First-principles data

SevenNet-0+D3(BJ) (machine-learned potential) predicts that rhombohedral ordered K0.5Li0.5Ta0.5Nb0.5Se3 (R3) has an average volume per atom of 24 Å³ per atom. r2SCAN predicts that tetragonal TaWTe8 (P422) (-1% uniaxial strain along [001]) has an average volume per atom of 30 Å³ per atom. PBE gives monoclinic Cu7In3 (C2) an average volume per atom of 15 Å³ per atom. Experimentally, Cu7In3 (P-1) has a volume of 14.67 Å³/atom (diffraction). MACE-MPA-0 (machine-learned potential) gives cubic Mg2PdIn (F-43m) an average volume per atom of 19 Å³ per atom. GFN1-xTB (tight binding) predicts that In2PAs (P-4m2) (+4.5% uniaxial strain along [001]) has an average volume per atom of 27 Å³ per atom. PET-OMat-S (machine-learned potential) predicts that cubic KAlO2 (Fd-3m) has an average volume per atom of 16 Å³ per atom. Experimentally, KAlO2 (Pbca) has a volume of 14.35 Å³/atom (diffraction). PET-MAD-S 1.6+D3(BJ) (machine-learned potential) predicts that zinc-blende CdTe (F-43m) (+2% biaxial strain in the (111) plane) has an average volume per atom of 35 Å³ per atom. Experiment gives unstrained CdTe (F-43m) a volume of 34.01 Å³/atom (diffraction). PBE predicts that tetragonal NbSiC2 (P-4m2) has an average volume per atom of 12 Å³ per atom. WC predicts that orthorhombic KNaGeAs2 (Ima2) has an average volume per atom of 28 Å³ per atom. PET-OMat-S (machine-learned potential) predicts that orthorhombic InGaAlN3 (Imm2) (+1.2% biaxial strain in the (001) plane) has an average volume per atom of 13 Å³ per atom. PBE gives B4 MgS (+0.8% biaxial strain in the (0001) plane) an average volume per atom of 23 Å³ per atom. Experimentally, unstrained MgS (Fm-3m) has a volume of 17.61 Å³/atom (diffraction). PBE+D3(BJ) predicts that trigonal WNb3S7Se (P3m1) (at 6 GPa) has an average volume per atom of 17 Å³ per atom. PBEsol gives trigonal Cd6S5Se (P-3m1) an average volume per atom of 20 Å³ per atom. SevenNet-0 (machine-learned potential) predicts that trigonal RuZrMo4N6 (P3m1) (+2% uniaxial strain along [1-100]) has an average volume per atom of 11 Å³ per atom. PBEsol gives tetragonal Sr2TiNbO6 (P4/mmm) (+1.5% biaxial strain in the (001) plane) an average volume per atom of 13 Å³ per atom. SevenNet-l3i5 (machine-learned potential) gives SrLa2Cu2O6 (I4/mmm) (-2% uniaxial strain along [100]) an average volume per atom of 14 Å³ per atom.